First-principles data

Crystal, Space group, Case, experiment, Method, Result
rubidium metavanadate, Pbcm, -, -, r²SCAN, nearest neighbours (V–O) 1.63 Å; nearest neighbours (Rb–O) 2.90 Å
bismuth tantalum oxide (Bi7Ta3O18), C2/m, -, "volume = 14.47 Å³/atom (293 K, diffraction)", r²SCAN, volume 14.6 Å³ per atom
AuBaLaSSe2, Cmcm, p-type carriers, -, r²SCAN + SOC, "highest power factor over relaxation time (with a coefficient of at least 100 microvolt per K, 300 K) 3.7 ×10¹⁰ W/(m K² s)"
In6O9PtSi2, Fm-3m, at 300 K, -, r²SCAN, cubic forces at classical thermal displacements percent of harmonic 13; four phonon percent of heat carrying phonons scattering 13; tunnelling percent of conductivity 14